First-principles data

According to DFT (r2SCAN), Mg₄MnSTe₄ (space group I4̄) has a formation enthalpy of -1.07 eV per atom. According to hybrid DFT (HSE06), MnGeO₂ (space group Cmc2₁) ((010) biaxial strain, ε = -2%) has a total magnetic moment per atom of 0.00 μB/atom. According to EAM (force field), Co2PtNi (space group P4/mmm) has a second-order elastic constant C44 of 91.07 GPa, a Hill-averaged Poisson ratio of 0.366, a polycrystalline longitudinal sound velocity of 4.571 km s⁻¹, a transverse sound velocity vt of the polycrystalline aggregate of 2.102 km s⁻¹ and a Debye temperature from elastic constants of 310.4 K. In the lab, unstrained C9H5N (P-1) shows a volume of 11.57 Å³/atom (173 K, diffraction). At the r2SCAN+rVV10 level, C₉H₅N (space group P1̄) ((010) biaxial strain, ε = -1.5%) shows an average volume per atom of 10.5 Å³ per atom. According to SOGGA11, Ni₃Ga (space group I4/mmm) (+1.5% [110] uniaxial strain) has a Fermi velocity averaged over the Fermi surface of 1.564 10⁵ m/s, a strain energy Es of 0.631 meV/atom and a uniaxial stress (tension positive) of 1.603 GPa. At the DFT (r2SCAN) level, Ca2Rh3Pt (space group R-3m) (at 5 GPa) shows a unit-cell parameter a of 5.254 Å, a unit cell dimension c of 13.03 Å, a ρ_calc of 9.340 g/cm3, an avg. NN distance rNN of 2.783 Å, a shortest Pt nearest-neighbour distance of 2.649 Å and a longest Pt–neighbour distance in the first coordination sphere of 2.649 Å. At the rev-vdW-DF2 level, LiGeBiTe₃ (space group P3m1) shows a lowest zone-centre optic mode frequency (negative when imaginary) of 50.86 cm^-1. At the DFT-LDA level, V₂ReS₆ (space group Cm) (+1.5% [010] uniaxial strain, lateral dimensions fixed) shows a density of states within about 0.2 eV of the Fermi energy of 0.428 states/eV per atom. According to RPA@r2SCAN, AgCu₅ (space group P6̄2m) has a formation enthalpy of 0.07 eV per atom. At the HISS level, NiAu₄Cu₃ (space group Pmmm) (remark: doubtful: it relaxed to a cell whose proportions differ from the given one's by over 8%) shows an average volume per atom of 14.5 Å³ per atom. At the DFT (r2SCAN) level, Ti₃Si₄C₇ (space group R3m) shows a unit-cell parameter a of 3.165 Å, a unit cell dimension c of 55.66 Å, a ρ_calc of 3.507 g/cm3, an avg. NN distance rNN of 1.927 Å, a shortest C nearest-neighbour distance of 1.883 Å and a longest C–neighbour distance in the first coordination sphere of 2.086 Å. According to DFT-LDA, RhCo2Ni (space group Pmm2) (+1.5% biaxial strain in the (001) plane, other dimensions held) has a total magnetic moment per atom of 1.14 μB/atom. At the r2SCAN+rVV10+SOC level, BaAl₂Ga₂O₇ (space group P6₃/m) (at a pressure of 3 GPa) shows a directional harmonic mean hole mass ⟨1/mh*⟩⁻¹ of 2.202 mₑ. According to MACE-MPA-0 (machine-learned potential), IrPdNi4Ge4Si2 (space group I4mm) (+1.6% biaxial strain in the (100) plane) has an average volume per atom of 14.2 Å³ per atom. According to DFT (r2SCAN), PdNi (space group Cmcm) (no spin) has a unit-cell parameter a of 2.635 Å, a lattice parameter b of 9.732 Å, a unit cell dimension c of 4.013 Å, a ρ_calc of 10.66 g/cm3 and an avg. NN distance rNN of 2.472 Å. At the SevenNet-l3i5 (machine-learned potential) level, AsAuF₆ (space group Fm3̄m) shows a lowest zone-centre optic mode frequency (negative when imaginary) of -54.62 cm^-1. At the PET-OMat-S (machine-learned potential) level, InGeBi (space group Cm) (remark: without LO-TO splitting) shows a highest-frequency Γ mode without LO–TO splitting of 154 cm^-1. According to GW (G0W0 from r2SCAN), SbAlBr6 (space group C2/m) has a calculated minimum direct band gap of 4.873 eV. In the lab, Fe3Se4 (ordered NiAs type, C2/m) shows a saturation moment per atom of 0.0986 μB. According to DFT (PBEsol), Fe3Se4 (space group P63/m) (remark: doubtful) has a total magnetic moment per atom of 0.70 μB/atom. At the AM05 level, ZrTiPd2Si2 (space group R3m) shows a directional harmonic mean hole mass ⟨1/mh*⟩⁻¹ of 0.760 mₑ. According to PET-OMat-S (machine-learned potential), Zr₈Cr (space group I4/mmm) has a lowest zone-centre optic mode frequency (negative when imaginary) of -36.00 cm^-1. According to DFT (r2SCAN), Mg2Y3Al (space group P-3m1) has a density of states within about 0.2 eV of the Fermi energy of 0.861 states/eV per atom, a G_VRH of 34.84 GPa, a polycrystalline Young's modulus (Hill) of 85.41 GPa, a second-order elastic constant C11 of 115.3 GPa, a second-order elastic constant C12 of 28.07 GPa and a second-order elastic constant C13 of 13.68 GPa. At the MACE-MPA-0 (machine-learned potential) level, Ti₂Co₆B (space group Fm3̄m) shows a bulk elastic modulus of 181 GPa. According to DFT-LDA, SbSe2 (space group P-3m1) (remark: doubtful: it includes the strain energy of another functional's geometry) has a relative energy vs. the C2/m polymorph of 46.45 meV/atom. At the DFT-LDA level, a sheet of PdNb₂S₆ shows a density of states within about 0.2 eV of the Fermi energy of 0.164 states/eV per atom. At the MACE-MPA-0 (machine-learned potential) level, Sr₂HfRhO₆ (space group Fm3̄m) (at a pressure of 10 GPa) shows an average volume per atom of 12.5 Å³ per atom. At the r2SCAN+rVV10 level, Pt₂CuAl₄ (space group I4/mmm) (constrained to the Co₂CuAl₄ lattice) shows a density of states within about 0.2 eV of the Fermi energy of 0.294 states/eV per atom. According to vdW-DF-cx, HfTa₂W₈ (space group C2/m) has a calculated bandgap of 0.00 eV. According to DFT (PBEsol), YGe2 (space group I41/amd) has a density of states within about 0.2 eV of the Fermi energy of 0.337 states/eV per atom. At the PET-OMat-S (machine-learned potential) level, TiRhCoSn (space group R3m) shows a formation enthalpy of -0.51 eV per atom. At the hybrid DFT (HSE06) level, Nb₆NiBi₂ (space group P6̄2m) (constrained to the Mn₆NiBi₂ lattice) shows a calculated bandgap of 0.00 eV. Measurements on Co0.75Mn0.25 (alloy, Fm-3m) find an ordered moment of 0.6 μB (for Co, average moment). At the r2SCAN+SOC level, MnCo₃ (space group P6̄m2) shows a density of states within about 0.2 eV of the Fermi energy of 0.874 states/eV per atom, a maximum spin magnetic moment on a single atom of 2.884 μB and a magnitude of the largest atomic orbital magnetic moment of 0.077 μB.